DFT results

Be3ZnSe4 (P-43m), +1.5% biaxial strain in the (110) plane by r²SCAN+D4 => E_strain 4.215 meV atom⁻¹, mean in-plane normal stress in the tension-positive convention 2.413 GPa
Ta3Mo5 (Fmmm) by r²SCAN+SOC => cell volume per atom 16.4 A^3/atom
Mg3Zn2 (P-3m1) by GGA-PBEsol => bulk resistivity × MFP, basal plane 15.23 10⁻¹⁶ Ω m², ρ0λ along c 21.79 10⁻¹⁶ Ω m², Poisson's ratio (Hill) 0.223, aggregate compressional wave velocity VP 5.164 km/s, shear sound speed (polycrystalline) 3.084 km/s, elastic-constant Debye temperature TD 377.6 K
rock-salt burnt lime (Fm-3m), +1.5% uniaxial strain along [110] by PET-OMat-S+D3(BJ) (machine-learned potential) => cell volume per atom 13.9 A^3/atom [expt.: unstrained CaO (Fm-3m): volume 13.92 Å³/atom (300 K, diffraction)]